First-principles data

## Ni2MnFe3(PO4)6 (space group R3)
HSE06 hybrid DFT results
theoretical band gap: 0.00 eV

## Cs2RbCrO4 (space group C2)
HSE06 hybrid DFT results
theoretical band gap: 2.39 eV

## C15H12O2S (space group P-1)
HSE06 hybrid DFT results
theoretical band gap: 3.70 eV

## Ac2HfO2N2 (space group I4/mmm)
HSE06 hybrid DFT results
theoretical band gap: 2.17 eV

## InPS4 (space group P-1)
HSE06 hybrid DFT results
theoretical band gap: 2.84 eV
experiment: InPS4 (I-4): band gap = 3.44 eV

## TlAlPo2 (space group I4/mcm)
HSE06 hybrid DFT results
theoretical band gap: 0.58 eV

## RbCa(CO3)2 (space group C2/c)
HSE06 hybrid DFT results
theoretical band gap: 0.00 eV

## Cu4O(SeO3)3 (space group P-1)
HSE06 hybrid DFT results
theoretical band gap: 3.23 eV

## Ni3Rh4Si (space group I4/mmm)
HSE06 hybrid DFT results
theoretical band gap: 0.00 eV

## Ca4SnS5 (space group I4/mmm)
HSE06 hybrid DFT results
theoretical band gap: 0.76 eV

## Zr3Cu4Ga2 (space group C2/m)
r2SCAN meta-GGA results
theoretical band gap: 0.00 eV

## NaHoP4O12 (space group P21/c)
HSE06 hybrid DFT results
remark: 4f levels left out
theoretical band gap: 7.70 eV

## ScCu2Au (space group Pmmn)
r2SCAN meta-GGA results
theoretical band gap: 0.00 eV

## CsPaTeO6 (space group Imma)
HSE06 hybrid DFT results
theoretical band gap: 4.00 eV

## RaSr3Pd2O4F4 (space group P4mm)
HSE06 hybrid DFT results
theoretical band gap: 0.20 eV

## Ba2AgF6 (space group Cmce)
HSE06 hybrid DFT results
theoretical band gap: 2.73 eV

## K3NaRe2O9 (space group P63/mmc)
HSE06 hybrid DFT results
theoretical band gap: 3.44 eV

## Yb3Ag2 (space group P4/mbm)
r2SCAN meta-GGA results
theoretical band gap: 0.00 eV

## CaMn2ZrO6 (space group R3)
HSE06 hybrid DFT results
theoretical band gap: 1.43 eV

## RbLa2Ti2TaO10 (space group P4mm)
HSE06 hybrid DFT results
theoretical band gap: 3.72 eV

## Sr2TmRuO6 (space group P21/c)
HSE06 hybrid DFT results
remark: 4f levels left out
theoretical band gap: 2.33 eV

## Pb2HgF6 (space group Immm)
HSE06 hybrid DFT results
theoretical band gap: 4.17 eV

## KDy(SO4)2·H2O (space group P21/c)
HSE06 hybrid DFT results
remark: 4f levels left out
theoretical band gap: 7.62 eV

## Cs2HfO3 (space group Cmcm)
HSE06 hybrid DFT results
theoretical band gap: 5.43 eV

## SrPdIO6 (space group C2)
HSE06 hybrid DFT results
theoretical band gap: 2.41 eV

## Sr3Ni6As4P2 (space group Immm)
HSE06 hybrid DFT results
theoretical band gap: 0.00 eV

## ZnBe3Te4 (space group P-43m)
HSE06 hybrid DFT results
theoretical band gap: 2.71 eV

## MgRhCu (space group Imma)
r2SCAN meta-GGA results
theoretical band gap: 0.00 eV

## AgCu2TeS (space group P21/m)
HSE06 hybrid DFT results
theoretical band gap: 0.00 eV

## LaMnSe3 (space group Pnma)
HSE06 hybrid DFT results
theoretical band gap: 0.00 eV

## Mn2Ru (space group Fd-3m)
r2SCAN meta-GGA results
theoretical band gap: 0.00 eV

## RaEu2F8 (space group C2/m)
HSE06 hybrid DFT results
theoretical band gap: 5.23 eV